Simulation summary

DFT-r2SCAN predicts that the (110) surface of vacancy-ordered double perovskite Cs2SnCl6 [Fm-3m] (7.3 Å film) has an ionisation energy of 7.50 eV.
DFT (LDA) gives Si3C [R3m] a near-Fermi-level density of states (DOS, window half-width ≈ 0.2 eV) of 0.189 states/eV per atom and a mean carrier speed at the Fermi energy of 6.450 10⁵ m/s.
HSE06@PBE predicts that GaInN2 (010) [Pmc2_1] (slab thickness = 11.8 Å) has a theoretical VBM–CBM gap of 1.28 eV. When In0.5Ga0.5N (alloy, wurtzite, P63mc) is measured, the band gap is 1.75 eV (film, 295 K, optical absorption).
DFT-PBEsol gives a neutral B vacancy in CaB3C3 [R3m] (28-atom cell) a near-Fermi-level density of states (DOS, window half-width ≈ 0.4 eV) of 0.196 states/eV per atom.